Computed values

When trigonal CaMg2Sb2 in P-3m1 is calculated with DFT (PBE), the cell volume per atom is 28.9 A^3/atom. In the lab, it shows a volume of 28.51 Å³/atom (diffraction).
We ran revPBE on tetragonal TaNbO5 in I4mm and found that its cell volume per atom is 19.4 A^3/atom.
When cubic carbon in Fd-3m (-1.5% (001) biaxial strain) is calculated with DFT (PBE), the density is 3.591 g/cm³, the mean NN distance is 1.534 Å, the d_min(C–first shell) is 1.534 Å, the longest C bond length in the first coordination shell is 1.534 Å and the ε⊥ (normal to the (001) plane) is 0.365 %. Experimentally, unstrained C (cubic, Fd-3m) has a density of 3.51 g/cm³.
We ran DFT (PBEsol) on tetragonal LaYP2 in P4/mmm and found that its cell volume per atom is 24.4 A^3/atom.
We ran DFT (PBE) on tetragonal NbZrSi2O8 in I-4m2 (+3% biaxial strain parallel to (110), zero out-of-plane strain) and found that its DOS near EF (about ±0.4 eV) is 0.259 states/eV per atom.
When trigonal Ti2SSe3 in P3m1 is calculated with PBE+D3(BJ), the density is 4.943 g/cm³, the mean NN distance is 2.514 Å, the a is 3.414 Å, the length of lattice vector c is 12.14 Å and the average of the 6 shortest interatomic distances from the Ti site is 2.528 Å.
We ran DFT (PBE) on tetragonal La2ScLuO6 in P4/mmm and found that its ΔEf is -3.28 eV/atom.
We ran DFT (PBE) on Mg2Zn3Se2Te3 in R3m and found that its Debye temperature (elastic) is 222.5 K.
When monoclinic InGaAl2O6 in Cm (-1.5% (010) biaxial strain) is calculated with DFT (LDA), the hole effective mass (harmonic mean over directions) is 2.529 mₑ.
When orthorhombic SiGe in Pmma (-1.2% (100) biaxial strain) is calculated with DFT (PBE) (remark: without LO-TO splitting), the highest phonon wavenumber at q = 0 (without LO–TO splitting) is 474 cm-1. Measurements on Si0.5Ge0.5 (diamond-type random alloy, Fd-3m) find a highest zone-centre phonon of 490 cm⁻¹ (film, 300 K, Raman scattering).
When orthorhombic WMo in Cmmm is calculated with DFT (PBE), the a is 3.175 Å, the unit-cell edge length b is 4.487 Å, the length of lattice vector c is 13.47 Å, the density is 14.52 g/cm³, the mean NN distance is 2.744 Å and the smallest separation between any tungsten atom and another atom is 2.749 Å.
When monoclinic SnGeSi2O8 in P2/m is calculated with DFT (PBE), the a is 4.440 Å, the unit-cell edge length b is 2.892 Å, the length of lattice vector c is 8.929 Å, the density is 5.439 g/cm³, the mean NN distance is 1.844 Å and the β (conventional cell) is 90.91 deg.